Computed values

revTPSS gives N3NbTi2 [No. 164] a calculated band gap of 0.0 eV.
When unstrained AlSb (F-43m) is measured, the static permittivity is 12.04. DFT (LDA) predicts that zinc-blende AlSb (biaxial ε∥ = +3%, (001) plane) (remark: doubtful) has a low-frequency dielectric constant of 14.
DFT (PBE) predicts that Ca2ScNbO6 [I4/m] has a formation enthalpy of -3.1 eV/atom.
SevenNet-0 (machine-learned potential) predicts that Ge9Pb [No. 160] has a bulk modulus K of 40 GPa.